Calculated properties

Crystal	Space group	System	Functional	Remark	Result	experiment
ZrTiO4	P-421m	(100) surface, slab thickness = 4.7 Å	HSE12	-	theoretical bandgap 5.78 eV	bulk ZrTiO4 (alloy, Pbcn): band gap 3.65 eV (diffuse reflectance at room temperature)
Au3Ag4Sn2	C2/m	(100) surface, slab thickness = 8.9 Å	LDA	-	theoretical bandgap 0.00 eV	-
Mg3Pd	P63cm	-	MS-B86bl	-	average DOS within approximately ±0.4 eV of the Fermi level 0.423 states/eV per atom	-
Pt3Se4Te2	Cm	sheet, 1 layer	LDA	doubtful: it includes the strain energy of another functional's geometry	ΔE_f -0.17 eV atom⁻¹	-
K2Mn3S4	P2/c	neutral Mn vacancy defect (Vac(Mn)) (site 2 of 2), 36-atom supercell, elemental reference states	GGA-PBEsol	not the ground state	defect formation enthalpy ΔH_f 0.12 eV	-
CdZn2STe2	P3m1	-	r²SCAN	-	unit cell dimension a 4.275 Å; lattice constant c 10.41 Å	-
Ag5Se	P-62m	(10-10) surface, slab thickness = 8.7 Å	HISS	doubtful	average DOS within approximately ±0.2 eV of the Fermi level 0.195 states/eV per atom	-
MgHf5Ir6	Immm	-	PET-OMat-S (machine-learned potential)	without LO-TO splitting	maximum zone-center phonon frequency (no LO-TO splitting) 293 1/cm	-
Ba2CuGe2O7	P-421m	(100) surface, 12.7 Å film	GGA-PBEsol	-	EA 4.06 eV	-
infinite-layer SrCuO2	P4/mmm	Ag substituting for Cu, 1 in 8	r²SCAN	-	unit cell dimension a 3.949 Å; lattice constant c 3.431 Å; average distance from the dopant site to its 4 nearest neighbors 2.099 Å; relative change in mean atomic volume 1.683 %	-
Cu2Si	P-62m	(10-10) surface, slab thickness = 21.9 Å	LDA	-	workfunction 5.03 eV	-
Cd8S5SeTe2	Pmm2	neutral Cd vacancy defect (Vac(Cd)) (site 1 of 6), supercell size: 32 atoms	GGA-PBEsol	doubtful: the moment doesn't fit the electron count, so bands are partly filled on this k-mesh	theoretical maximum gap around the Fermi energy 0.613 eV; theoretical energy gap between occupied and unoccupied states 0.000 eV	-